First-principles data

## Ni5GeS2 [I4/mmm], 2D sheet, 1L nanosheet
r²SCAN+rVV10 results
formation energy: -0.36 eV per atom

## Zr5C4N [Immm]
r²SCAN+D3(BJ)-ATM results
mean density of states in a window of roughly ±0.2 eV centred on EF: 0.156 states/eV per atom

## Ta3W3Si2Ge [P-62m]
r²SCAN-L results
formation energy: -0.22 eV per atom

## lanthanum manganese zinc nitride (La2MnZnN) [P4/mmm], neutral zinc-on-lanthanum antisite defect (Zn_{La}), 30-site supercell
r²SCAN+rVV10 results
mean density of states in a window of roughly ±0.4 eV centred on EF: 0.596 states/eV per atom
net magnetic moment of the simulation cell (spin only): 0.001 μ_B
maximum site-projected spin moment: 3.178 μ_B

## magnesium vanadium oxide (MgVO3) [Cmcm]
HISS results
calculated gap between the highest occupied and lowest unoccupied levels: 5.391 eV
maximum site-projected spin moment: 0.798 μ_B

## Zr2CSi [Pmn21]
TM results
mean density of states in a window of roughly ±0.2 eV centred on EF: 0.332 states/eV per atom

## silver copper oxide (Ag3CuO2) [R-3m], mercury on the copper site (Hg_{Cu}), 1 of 4 replaced
HLE17 results
calculated max. energy gap near EF: 0.265 eV
calculated gap between the highest occupied and lowest unoccupied levels: 0.000 eV

## BaAl2Ge2 [I4/mmm], (101) surface, 8.1 Å film
DFT (LDA) results
mean density of states in a window of roughly ±0.2 eV centred on EF: 0.345 states/eV per atom

## Ga3AlP2As2 [P-4m2], tin on the arsenic site (Sn_{As}), 1 of 8 replaced
DFT-PBEsol results
calculated max. energy gap near EF: 0.446 eV
calculated gap between the highest occupied and lowest unoccupied levels: 0.000 eV

## bismuth tin oxide (Bi12SnO20) [I23]
DSH results
calculated max. energy gap near EF: 4.108 eV
calculated gap between the highest occupied and lowest unoccupied levels: 4.108 eV
experimental value: band gap 2.86 eV (powder, 295 K, diffuse reflectance)

## YbBO3 [R-3c], neutral B vacancy, 40-atom cell, from the pure elements
PET-OMat-S+D3(BJ) (machine-learned potential) results
ΔEf: 10.42 eV

## hafnium titanium vanadium selenide (HfTiV2Se8) [C2/m]
r²SCAN+D3(BJ) results
net magnetization: 0.19 μB per atom